DFT results

Compound & Space group & Case & Method & Remark & Result & expt. \\
\hline
Cd2OF2 & Ibca, #73 & - & HSE06 hybrid DFT & - & theoretical least direct gap 2.80 eV; theoretical band gap with spin-orbit coupling 2.79 eV & - \\
Sr3P2H4 & C2/m, #12 & - & r2SCAN+rVV10 & - & density 3.14 g/cm³; energy above competing phases 24 meV/atom; cohesive energy 3.29 eV/atom & - \\
ScGaO3 & P6_3/mmc, #194 & - & r2SCAN meta-GGA & - & density 4.91 g/cm³; energy above competing phases 14 meV/atom; cohesive energy 6.04 eV/atom & - \\
HfTaCN & P6_3mc, #186 & (10-10) surface & r2SCAN meta-GGA & - & work function 3.53 eV & - \\
AISe & R-3m, #166 & - & HSE06 hybrid DFT & - & theoretical band gap 0.09 eV & AgInSe2 (I-42d): band gap = 1.2 eV (powder, optical band gap) \\
PrCuO2 & P6_3/mmc, #194 & - & r2SCAN meta-GGA & - & bulk modulus 114 GPa & - \\
Hf2SnO6 & Pbcn, #60 & - & r2SCAN meta-GGA & - & shear modulus 85 GPa; Young's modulus 222 GPa & - \\
Ti3O & Cmmm, #65 & - & r2SCAN meta-GGA & - & bulk modulus 157 GPa & - \\
Ca2GeSiN4 & I-4, #82 & - & HSE06 hybrid DFT & - & formation energy -0.97 eV per atom & - \\
Y2V2Si3O12 & I-42d, #122 & - & r2SCAN+U+rVV10 & - & density 4.30 g/cm³; energy above competing phases 25 meV/atom & - \\
MgZn2Be2Te5 & C2 & interstitial H & the study of a defect (r2SCAN, against HSE06's band edges) & - & defect's formation energy in mid-gap, under the growth that favours it 1.48 eV & - \\
SnNb2O6 & R3 & - & r2SCAN meta-GGA & - & density 4.38 g/cm³; energy above competing phases 111 meV/atom; cohesive energy 6.16 eV/atom & - \\
AcTaO4 & I41/a & (001) surface & r2SCAN meta-GGA & - & ionization potential 6.85 eV & - \\
La2CuGa3 & P-6m2, #187 & (11-24) surface & r2SCAN meta-GGA & - & surface energy 1.10 J/m² & - \\
KTlO2 & R-3m, #166 & (10-14) surface & r2SCAN meta-GGA & - & surface energy 0.44 J/m² & - \\
CsDySe2 & R-3m & - & HSE06 hybrid DFT & 4f levels left out & theoretical least direct gap 3.37 eV; theoretical band gap with spin-orbit coupling 2.40 eV & - \\